PBE predicts that A15 Mo$_3$Ga has an E$_f$ of -0.16 eV/atom. Experimentally, it has a formation enthalpy of -66.4 kJ/mol, or -0.172 eV/atom (powder, high-temperature direct synthesis calorimetry). r2SCAN predicts that alpha-Li2IrO3 (C2/m) has an E$_f$ of -1.56 eV/atom. r2SCAN predicts that WPt$_3$ (I4/mmm) has an E$_f$ of -0.25 eV/atom. PBE predicts that Er4Rh7In6 (Im-3m) has an E$_f$ of -0.57 eV/atom. r2SCAN gives BaLaCu$_4$O$_8$ (I-4) an E$_f$ of -1.62 eV/atom. r2SCAN gives YbLu2O4 (Cmcm) an E$_f$ of -3.61 eV/atom. r2SCAN gives SrCd$_2$Si$_2$ (I4/mmm) an E$_f$ of -0.25 eV/atom. r2SCAN predicts that Cu$_3$AsS$_4$ (P-43m) has an E$_f$ of -0.27 eV/atom. In the lab, Cu3AsS4 (Pmn21) shows a formation enthalpy of -172.2 kJ/mol (powder, 298 K, EMF). r²SCAN+rVV10 predicts that Ga$_2$AlTe$_3$ (C2/m) has an E$_f$ of -0.42 eV/atom. r²SCAN+rVV10 gives β-FeSe (P4/nmm) an E$_f$ of -0.38 eV/atom. Measurements on it find a formation enthalpy of -75.3 kJ/mol (298 K). r2SCAN gives RaMgAcTaO$_6$ (P2$_1$/m) an E$_f$ of -3.36 eV/atom. r2SCAN gives Hg$_3$S$_2$Cl$_2$ (C222) an E$_f$ of -0.52 eV/atom.